First-principles data

Task: estimate the rigid-ion Morse (force field) result for Sn2SiGeO8 [Imm2, No. 44].
Answer: volume 10.4 Å³ per atom

Q: What does GGA-PBEsol give for hexagonal InGaO3 [P6_3/mmc, No. 194] (external pressure of 3 GPa)?
A: The volume is 11.4 Å³ per atom.
In the lab, InGaO3 (P63/mmc) at ambient pressure shows a volume of 11.42 Å³/atom (diffraction).